First-principles data

Calculations on rhombohedral Mn2Te3 [#148] with PBEsol yield an atomic volume of 22 A^3/atom.
Calculations on orthorhombic Fe7NiPt8 [#65] (under an applied pressure of 8 GPa) with PBEsol yield a cell length a of 10.64 angstrom, a cell parameter along the b axis of 14.62 angstrom, a lattice constant c of 2.657 angstrom, a mass per unit volume of 16.16 g cm⁻³, an average nearest-neighbour interatomic distance of 2.618 angstrom and a minimum first-shell coordination distance d_min of Pt of 2.615 angstrom.
Calculations on Ga4PAs2Sb [R3m] (+1% biaxial strain in the (0001) plane) with PET-OMAD-S (machine-learned potential) yield an atomic volume of 24 A^3/atom.
Calculations on hexagonal As2Te3Y4 [#187] (lattice fixed to that of Y4As2Se3) with LDA yield a theoretical energy gap of 0.0 eV.
Calculations on orthorhombic ordered PbZr0.5Ti0.5O3 [#25] (applied [100]–[001] shear of +1.12%) with mBJ yield a theoretical Eg (direct) of 3.110 eV.
Calculations on orthorhombic PdSn (+0.5% isotropic strain within the (010) plane) with RPBE yield an atomic volume of 21 A^3/atom. In experiments on unstrained PdSn (Pnma), the volume is 18.74 Å³/atom (diffraction).
With rev-vdW-DF2, we obtain for orthorhombic BiBr2CrS2 [#25] an atomic volume of 27 A^3/atom.
With revTPSS, we obtain for trigonal ordered Ge1.5Si0.5C [#156] (under an applied pressure of 8 GPa) an electronic DOS in a window of about ±0.2 eV centered on the Fermi energy of 0.231 states/eV per atom.